compound	space group	method	result	observed
BaAl₂SnO₆	#44	PBE	theoretical density 5.879 g/cm^3; average nearest-neighbor distance ⟨d_NN⟩ 2.002 Å; lattice parameter a 5.615 Å; lattice parameter b 7.652 Å; c 5.338 Å; average distance from the Sn site to its 5 nearest neighbors 2.142 Å	-
GeSi3O8	P321	r²SCAN	theoretical density 2.453 g/cm^3; average nearest-neighbor distance ⟨d_NN⟩ 1.618 Å; lattice parameter a 5.053 Å; c 17.44 Å	-
HfWS₂Se₂	#156	PBE+D3(BJ)	theoretical density 7.888 g/cm^3; average nearest-neighbor distance ⟨d_NN⟩ 2.519 Å; lattice parameter a 3.385 Å; c 12.40 Å; average distance from the Hf site to its 6 nearest neighbors 2.573 Å	-
Li₂AgAl	#216	PBEsol	theoretical density 4.092 g/cm^3; average nearest-neighbor distance ⟨d_NN⟩ 2.696 Å; lattice parameter a 6.227 Å; average distance from the Al site to its 8 nearest neighbors 2.696 Å	a = 6.35 Å (diffraction)